DFT results

We ran r2SCAN on rhombohedral Tl<sub>3</sub>AsTe<sub>3</sub> in R3m and found that its mean atomic volume is 35.2 Å³ per atom.

When orthorhombic NbMoB in Fmmm is calculated with PBE, the mean atomic volume is 13.0 Å³ per atom.

We ran r2SCAN on CsAgCl2 in P4/nmm and found that its mean atomic volume is 31.8 Å³ per atom. In the lab, CsAgCl2 (Cmcm) shows a volume of 29.84 Å³/atom (diffraction).

When trigonal K<sub>2</sub>Ba<sub>2</sub>V<sub>3</sub>F<sub>12</sub> in P-3 is calculated with r2SCAN+U, the mean atomic volume is 14.8 Å³ per atom.

When orthorhombic LiAsF<sub>6</sub>·H<sub>2</sub>O in Imma is calculated with r2SCAN+rVV10, the mean atomic volume is 10.5 Å³ per atom.

We ran r2SCAN+U on monoclinic Y<sub>2</sub>FeCrO<sub>6</sub> in P2<sub>1</sub>/c and found that its mean atomic volume is 11.1 Å³ per atom.

We ran r2SCAN on tetragonal Sc<sub>2</sub>RuCd in P4/mmm and found that its mean atomic volume is 19.2 Å³ per atom.

We ran PBE on hexagonal ScCo<sub>5</sub> in P6/mmm and found that its mean atomic volume is 13.0 Å³ per atom.

When orthorhombic K<sub>2</sub>NaYBi<sub>2</sub> in Ibam is calculated with r2SCAN+rVV10, the mean atomic volume is 38.3 Å³ per atom.

We ran r2SCAN on orthorhombic Ba<sub>5</sub>IrPbGe in Fmmm and found that its mean atomic volume is 38.4 Å³ per atom.

When rhombohedral Tl<sub>3</sub>La<sub>2</sub>Br<sub>15</sub> in R32 is calculated with r2SCAN, the mean atomic volume is 64.2 Å³ per atom.

We ran PBE on tetragonal CeReSi in P4/nmm and found that its mean atomic volume is 20.5 Å³ per atom.

We ran PBE on tetragonal TiV<sub>2</sub>Si in P4<sub>2</sub>/mmc and found that its mean atomic volume is 13.8 Å³ per atom.

We ran PBE on orthorhombic PrRe<sub>2</sub>B<sub>6</sub> in Immm and found that its mean atomic volume is 10.5 Å³ per atom.

When monoclinic ordered Rb<sub>0.5</sub>Na<sub>0.5</sub>Cu<sub>3</sub>S<sub>2</sub> in Cm is calculated with r2SCAN, the mean atomic volume is 17.5 Å³ per atom.

When CsRuO3 in P63/mmc, #194 is calculated with HSE06, the mean atomic volume is 18.6 Å³ per atom.